With hybrid DFT (HSE06), we obtain for TaZn2N3 [Cmc21] a calculated minimum direct energy gap of 3.67 eV, a density of 7.71 g/cm3 and a decomposition energy (negative if stable) of -66 meV atom⁻¹.
Calculations on Ge5Te4Se [I4/mmm] with HSE06+D3 yield a calculated minimum direct energy gap of 0.17 eV, a calculated band gap in the presence of spin-orbit coupling of 0.00 eV, a density of 6.52 g/cm3 and a decomposition energy (negative if stable) of 42 meV atom⁻¹.
Calculations on ZnCdCa2S4 [I-42m] with hybrid DFT (HSE06) yield a calculated minimum direct energy gap of 3.30 eV and a calculated band gap in the presence of spin-orbit coupling of 3.12 eV.
As measured, Na2ZnSiO4 (Pc) has a density of 3.4 g/cm³ (single crystal). With hybrid DFT (HSE06), we obtain for Na2ZnSiO4 [Pc] a calculated minimum direct energy gap of 5.23 eV, a density of 3.35 g/cm3 and a decomposition energy (negative if stable) of -25 meV atom⁻¹.
Calculations on Be2CdSe3 [Fdd2] with hybrid DFT (HSE06) yield a calculated minimum direct energy gap of 3.36 eV, a density of 4.99 g/cm3 and a decomposition energy (negative if stable) of 58 meV atom⁻¹.
With hybrid DFT (HSE06), we obtain for NbSnO4 [Cm] a calculated minimum direct energy gap of 2.39 eV, a calculated band gap in the presence of spin-orbit coupling of 1.96 eV, a density of 5.81 g/cm3 and a decomposition energy (negative if stable) of 98 meV atom⁻¹.
In experiments on LiCl (Fm-3m), the band gap is 9.4 eV. In experiments on LiCl (rock-salt, Fm-3m), the density is 2.068 g/cm³ (298 K). With hybrid DFT (HSE06), we obtain for LiCl [P63mc] a calculated minimum direct energy gap of 7.33 eV, a density of 1.71 g/cm3 and a decomposition energy (negative if stable) of -1950 meV atom⁻¹.
In experiments on NbGdO4 (C2/c), the optical gap is 4.93 eV (from a fit that allows for excitons, at an unstated temperature, by diffuse reflectance, on a powder). With hybrid DFT (HSE06), we obtain for M-NbGdO4 a calculated minimum direct energy gap of 5.38 eV.
With hybrid DFT (HSE06), we obtain for AlMg2AsN4 [Pmn21] a calculated minimum direct energy gap of 4.06 eV, a calculated band gap in the presence of spin-orbit coupling of 4.04 eV, a density of 3.74 g/cm3 and a decomposition energy (negative if stable) of 18 meV atom⁻¹.
With r2SCANh, we obtain for Zn2HgMgS4 [I-42m] a calculated minimum direct energy gap of 2.69 eV, a calculated band gap in the presence of spin-orbit coupling of 2.67 eV, a density of 4.62 g/cm3 and a decomposition energy (negative if stable) of 29 meV atom⁻¹.
With hybrid DFT (HSE06), we obtain for NaGeNbO5 [P21/c] a calculated minimum direct energy gap of 4.87 eV and a calculated band gap in the presence of spin-orbit coupling of 4.87 eV.
With hybrid DFT (HSE06), we obtain for ordered Mg0.25Cd0.75O [Pm-3m] a calculated minimum direct energy gap of 2.89 eV, a calculated band gap in the presence of spin-orbit coupling of 1.30 eV, a density of 7.16 g/cm3 and a decomposition energy (negative if stable) of 95 meV atom⁻¹.